At the DFT-PBEsol level, VHfSi₄ (Amm2, #38) (+4.5% [100]/[010] shear strain) shows a density of states within about 0.2 eV of the Fermi level of 0.561 states/eV per atom, an energy relative to the unstrained cell of 10.16 meV/atom and a shear stress of 5.087 GPa.

At the DFT-PBEsol level, BiLiMg (P4/nmm, #129) shows a density of states within about 0.2 eV of the Fermi level of 0.215 states/eV per atom.

At the rev-vdW-DF2 level, SnPtTe4 (P2/m) (+2% uniaxial strain along [010], other dimensions held) shows a density of states within about 0.2 eV of the Fermi level of 0.365 states/eV per atom.

At the DFT (r2SCAN) level, TiVC2 (R-3m) (-1% biaxial strain in the (11-20) plane) shows a density of states within about 0.2 eV of the Fermi level of 0.397 states/eV per atom, a mean Fermi velocity of 4.326 10⁵ m/s, an energy relative to the unstrained cell of 4.046 meV/atom and a mean in-plane stress, positive in tension of -6.757 GPa.

According to LAK, Sn₄Pt (P4/nbm, #125) (with the lattice vectors of PtPb₄) (remark: doubtful) has a density of states within about 0.2 eV of the Fermi level of 0.400 states/eV per atom.

According to DFT (LDA), Cr₂Nb₂CN (P4mm, #99) ((001)-plane biaxial strain: -0.75%) has a density of states within about 0.2 eV of the Fermi level of 0.395 states/eV per atom, an energy relative to the unstrained cell of 2.762 meV/atom and a mean in-plane stress, positive in tension of -5.666 GPa.

According to DFT (r2SCAN), Sn₈AuNi (C222, #21) (biaxially strained by +2% in the (001) plane, cell otherwise fixed) has a density of states within about 0.2 eV of the Fermi level of 0.406 states/eV per atom and a mean in-plane stress, positive in tension of 2.575 GPa.

According to DFT (LDA), VTiN₂ (Pmm2, #25) ((010)-plane biaxial strain: +2%) has a density of states within about 0.2 eV of the Fermi level of 0.781 states/eV per atom, a mean Fermi velocity of 2.130 10⁵ m/s, an energy relative to the unstrained cell of 16.01 meV/atom and a mean in-plane stress, positive in tension of 14.52 GPa.

According to DFT-PBE, GaAuSTe (R3m, #160) has a density of states within about 0.2 eV of the Fermi level of 0.132 states/eV per atom.

At the DFT (LDA) level, BiY₂O₂ (I4/mmm, #139) (biaxially strained by +1.5% in the (001) plane, cell otherwise fixed) (remark: doubtful) shows a density of states within about 0.2 eV of the Fermi level of 0.124 states/eV per atom.

According to revPBE, Fe2CoNi (Fm-3m) has a density of states within about 0.2 eV of the Fermi level of 1.441 states/eV per atom, a mean Fermi velocity of 2.052 10⁵ m/s, a spin polarisation near the Fermi level of -80.24 % and a largest spin moment on one atom of 2.765 μB.

According to DFT (LDA), BiInBa₂ (Amm2, #38) (+2.4% [100]/[001] shear strain) has a density of states within about 0.2 eV of the Fermi level of 0.646 states/eV per atom and a mean Fermi velocity of 3.080 10⁵ m/s.

At the DFT-PBE level, Bi₄AlCdSr₂ (I4̄m2, #119) ((001)-plane biaxial strain: -3%) shows a density of states within about 0.2 eV of the Fermi level of 0.261 states/eV per atom, an energy relative to the unstrained cell of 13.99 meV/atom and a mean in-plane stress, positive in tension of -2.412 GPa.

According to PBE+D3(BJ), MnLiNBr (P6̄m2, #187) (at p = 4 GPa) has a density of states within about 0.2 eV of the Fermi level of 0.473 states/eV per atom, a spin polarisation near the Fermi level of 11.17 % and a largest spin moment on one atom of 3.693 μB.

According to DFT-PBE, full-Heusler AlMn₂V (remark: doubtful) has a density of states within about 0.2 eV of the Fermi level of 0.702 states/eV per atom, a mean Fermi velocity of 2.232 10⁵ m/s, a spin polarisation near the Fermi level of -93.47 % and a largest spin moment on one atom of 1.327 μB. Experiment gives it an ordered moment of 1.5 μB (for Mn, give or take 0.3, by neutron diffraction).

At the LAK level, VMoS₄ (P6̄m2, #187) shows a density of states within about 0.2 eV of the Fermi level of 0.118 states/eV per atom, a spin polarisation near the Fermi level of -53.71 % and a largest spin moment on one atom of 0.987 μB.